Simulation summary

| formula | space group | system | functional | remark | result | measured |
|---|---|---|---|---|---|---|
| trigonal Te | P3_121 | - | PET-OMAD-S (machine-learned potential) | without LO-TO splitting | ω_max(Γ) 130 cm^-1 | highest zone-centre phonon 142 cm⁻¹ (crystalline tellurium, Raman scattering) |
| Cd3Se4Zn | Cm | - | SevenNet-0 (machine-learned potential) | - | volume per atom 28.3 Å³ per atom | - |
| Cu2MgO4Zn | P3m1 | - | PBEsol | - | mean density of states in a window of roughly ±0.2 eV centred on E_F 0.754 states/eV per atom | - |
| Fe2PdPt | P3m1 | - | LDA | - | mean density of states in a window of roughly ±0.2 eV centred on E_F 1.091 states/eV per atom; average band velocity magnitude at E_F 2.860 10⁵ m/s; spin polarisation of the electronic states near the Fermi level -62.90 %; maximum spin magnetic moment on a single atom 2.723 μ_B | - |
| Ag2O3Te | C2/m | -1% uniaxial strain along [100] | HSE06@PBE | - | computed bandgap energy 2.47 eV | - |
| I3S2SbSn2 | Cmc2_1 | - | HSE06@PBE | - | computed bandgap energy 1.28 eV | I3S2SbSn2 (Cmcm): band gap 1.5 eV (photoconductivity) |
| Ni3Zn | Pm-3m | - | PBEsol | - | volume per atom 10.9 Å³ per atom | - |
| Hg2MgSe6Zn3 | Cc | - | PBE | - | electron effective mass m* 0.06 mₑ | - |
| Mn3Pd | Pm-3m | - | PBEsol | not the ground state | mean density of states in a window of roughly ±0.2 eV centred on E_F 1.246 states/eV per atom; average band velocity magnitude at E_F 3.196 10⁵ m/s; spin polarisation of the electronic states near the Fermi level 17.60 %; Hill shear modulus 167.4 GPa; E_Hill 416.7 GPa; elastic stiffness c11 419.7 GPa | - |
| Fe2RhCo | Cmmm | +1.5% biaxial strain in the (100) plane | PBEsol | - | volume per atom 12.1 Å³ per atom | - |
| Sr2HfTiO6 | Amm2 | +3% biaxial strain in the (100) plane | PBE | - | a-axis lattice constant 7.860 Å; b-axis lattice constant 5.949 Å; cell length c 6.020 Å; density ρ 5.870 g cm⁻³; average nearest-neighbor distance ⟨d_NN⟩ 2.066 Å; smallest first-neighbour distance of strontium 2.581 Å | - |
| CaSbI | Fmmm | - | PET-OMat-S (machine-learned potential) | - | ΔH_f -0.89 eV atom⁻¹ | - |
| GeSi3O8 | P312 | P312 order with 50% unlike pairs | PBE | doubtful: it includes the strain energy of another functional's geometry | ΔH_f -2.46 eV atom⁻¹ | - |
| O4SiZr | Imm2 | +3.6% shear strain between [100] and [001] | PBE | - | E_strained − E_unstrained 1.669 meV/atom; shear component of the stress tensor 0.635 GPa | - |
| CeTi | R-3m | - | PBEsol | - | density ρ 7.566 g cm⁻³; average nearest-neighbor distance ⟨d_NN⟩ 3.032 Å; a-axis lattice constant 3.032 Å; ⟨d_NN⟩ (Ti site, 12-fold coordination) 3.080 Å | - |
| Cd3SSe2 | Cm | -0.5% uniaxial strain along [001] | PBEsol | - | harmonic average of the effective mass of holes over crystal directions 0.233 mₑ; E_strained − E_unstrained 0.157 meV/atom; uniaxial stress (+ tensile, − compressive) -0.294 GPa | - |
| Mo3Se12W | Pm | - | LDA | - | computed bandgap energy 0.30 eV | - |
| NbSe2Te2W | P3m1 | -1.6% biaxial strain in the (0001) plane | rev-vdW-DF2 | doubtful | mean density of states in a window of roughly ±0.4 eV centred on E_F 0.510 states/eV per atom | - |
| Cu3Ni3Sn2 | R-3m | at 5 GPa | r2SCAN | - | mean density of states in a window of roughly ±0.2 eV centred on E_F 0.396 states/eV per atom | - |
| 1T-GeSe2 | - | on the lattice of SnSe2 | LDA | - | average band velocity magnitude at E_F 3.231 10⁵ m/s | - |
| AsGa3InSb3 | R3m | - | PBE | - | a-axis lattice constant 8.765 Å; cell length c 10.76 Å; density ρ 5.317 g cm⁻³; average nearest-neighbor distance ⟨d_NN⟩ 2.624 Å | - |
| InO6V3 | R3 | - | PW91 | - | maximum spin magnetic moment on a single atom 1.210 μ_B | - |
| KLaO6Ta2 | P4/mmm | - | PBE | - | density ρ 7.921 g cm⁻³; average nearest-neighbor distance ⟨d_NN⟩ 2.183 Å; a-axis lattice constant 4.068 Å; cell length c 8.055 Å; ⟨d_NN⟩ (Ta site, 6-fold coordination) 2.031 Å | - |
| F2HfMoO4 | Pmmm | - | PBEsol | - | mean density of states in a window of roughly ±0.2 eV centred on E_F 0.246 states/eV per atom | - |
| LuNbO4 | P-4m2 | - | r2SCAN | doubtful | electron effective mass m* 0.68 mₑ | - |
| CaO6SrTiZr | I-4 | - | r²SCANh | - | computed bandgap energy 4.27 eV | - |
| wurtzite GaSb | - | -2% biaxial strain in the (10-10) plane | PET-OMAD-S (machine-learned potential) | without LO-TO splitting | ω_max(Γ) 221 cm^-1 | unstrained GaSb (zinc blende, F-43m): highest zone-centre phonon 225.6 cm⁻¹ (Raman scattering) |
| HgMg3S2Se2 | Cmm2 | - | PET-OMat-S (machine-learned potential) | - | bulk elastic modulus 48 GPa | - |
| Al2As3In2Sb | Pm | - | PBEsol+D3(BJ) | doubtful | harmonic average of the effective mass of holes over crystal directions 0.117 mₑ | - |
| Zn4SSeTe2 | Pm | at 1.5 GPa | HSE06@PBE | - | computed minimum direct energy gap 1.762 eV | - |
| cubic O3W | - | - | GW (G0W0@PBE) | - | computed minimum direct energy gap 2.155 eV | O3W (P21/c): smallest direct gap 3.5 eV (direct optical gap, photoelectrochemical) |
| TiCo2Al2 | I4/mmm | +2% biaxial strain in the (001) plane, other dimensions held | PET-OMat-S (machine-learned potential) | - | E_strained − E_unstrained 8.757 meV/atom; average of the two in-plane principal stresses (tension taken as positive) 5.062 GPa | - |